crystal  symmetry  case  theory  remark  result  measured
Ag₇Cu  P4/mmm, #123  (110) plane strained biaxially by -1%  MACE-MPA-0 (machine-learned potential)  -  E(ε) − E(0) 0.907 meV/atom; average in-plane stress (tensile positive) -0.876 GPa  -
Hf₅S₆Te₄  P3m1, #156  -  r²SCAN+D3(BJ)  -  a-axis lattice constant 3.749 angstrom; cell length c 31.37 angstrom; mass per unit volume 6.937 g/cm³; average nearest-neighbor distance 2.626 angstrom; shortest Hf–X distance (X in the first shell) 2.524 angstrom; longest Hf bond length in the first coordination shell 2.565 angstrom  -
Pb₅STe₄  R-3m, #166  -  DFT-PBEsol  -  volume 31.7 Å³ per atom  -
Ni₂VPO₇  Cm, #8  moments aligned ↑↑↓  DFT-PBEsol  -  highest spin magnetic moment among all atomic sites 1.533 μ_B; energy relative to the FM-initialized state -1.230 meV per Ni atom  -
MoBiF₆  R-3, #148  -  MGGAC  -  net magnetization 0.38 μB per atom  -
Sr₂HfPtO₆  C2/m, #12  under an applied pressure of 5 GPa  DFT-r2SCAN  -  theoretical bandgap energy 2.18 eV  -
C₄H₁₂F₄O₂S₂Ge₂  P-1, #2  under an applied pressure of 4.5 GPa  PBEsol0  -  theoretical bandgap energy 6.02 eV  -
SbPTe  P4/nmm, #129  -  DFT-r2SCAN  doubtful  density of states within about 0.2 eV of the Fermi energy 0.533 states/eV per atom  -
full-Heusler TiFe₂Si  -  -  DFT-HSE06  -  theoretical bandgap energy 1.96 eV  TiFe2Si (full Heusler L2_1, Fm-3m): band gap = 0.4 eV (film, 300 K, optical absorption)
SrCaIn₂Al₂Te₈  P422, #89  -  DFT-r2SCAN  -  volume 34.9 Å³ per atom  -
LaNi2Ge  Cmcm  -  HSEsol  -  density of states within about 0.2 eV of the Fermi energy 0.545 states/eV per atom  -
Fe5Co2Ni5  C2/m  -  MACE-MPA-0 (machine-learned potential)  without LO-TO splitting  highest optical phonon frequency at Γ 248 cm⁻¹  -
Zr₂IClBr₄  Cm, #8  Cm site ordering, fraction of unlike pairs = 67%  r²SCAN+D3(BJ)  doubtful  effective mass of electrons 1.52 m₀  -
Pt3Ni  P4/mmm  +1.6% uniaxial strain along [001]  MS-B86bl  -  net magnetization 0.46 μB per atom  -
paratellurite (tellurium dioxide)  -  (001) plane strained biaxially by +2%  DFT-PBEsol  -  photon energy at which the absorption coefficient reaches 10 μm⁻¹ 3.037 eV; R at 589 nm 22.14 %; real part of the complex refractive index at 589 nm 2.777; extinction coefficient k at 589 nm 0.000; real part of the complex refractive index at 193 nm 2.019; extinction coefficient k at 193 nm 1.579  unstrained TeO2 (P41212): refractive index = 2.26 (at 633 nm)
Na₂MnSiSe₄  P-4, #81  -  DFT-HSE06  -  theoretical smallest direct gap 2.897 eV; highest spin magnetic moment among all atomic sites 4.421 μ_B  -
Sn3Si3C4Ge2  Pmm2  -  SevenNet-0 (machine-learned potential)  -  volume 16.6 Å³ per atom  -
Sr₃Fe₂SnSe₉  P-3m1, #164  -  DFT-PBEsol  -  density of states within about 0.4 eV of the Fermi energy 0.667 states/eV per atom; spin polarization around the Fermi energy -5.63 %; highest spin magnetic moment among all atomic sites 2.202 μ_B  -
TaCr₂AlC₂  P6₃/mmc, #194  -  r²SCAN+rVV10  -  net magnetization 0.64 μB per atom  -
Sn₂S₂SeTe  P2₁/m, #11  -  DFT-PBEsol  -  E_form -0.31 eV atom⁻¹  -
Ga3Al2N4Sb  Cm  +3% biaxial strain in the (001) plane  DFT (LDA)  -  density of states within about 0.2 eV of the Fermi energy 0.194 states/eV per atom  -
C₄H₂₀B₄Cl₂N₂O₆  P-1, #2  -  HSE06+D3  -  theoretical smallest direct gap 5.460 eV  -
C6H4ClNO  P21  -1% biaxial strain in the (100) plane  rVV10  doubtful  directionally averaged hole effective mass (harmonic mean) 2.128 m₀  -
HfTiVTa₂C₅  Pm, #6  biaxially strained by +2.4% in the (001) plane, cell otherwise fixed  TM  -  density of states within about 0.4 eV of the Fermi energy 0.338 states/eV per atom  -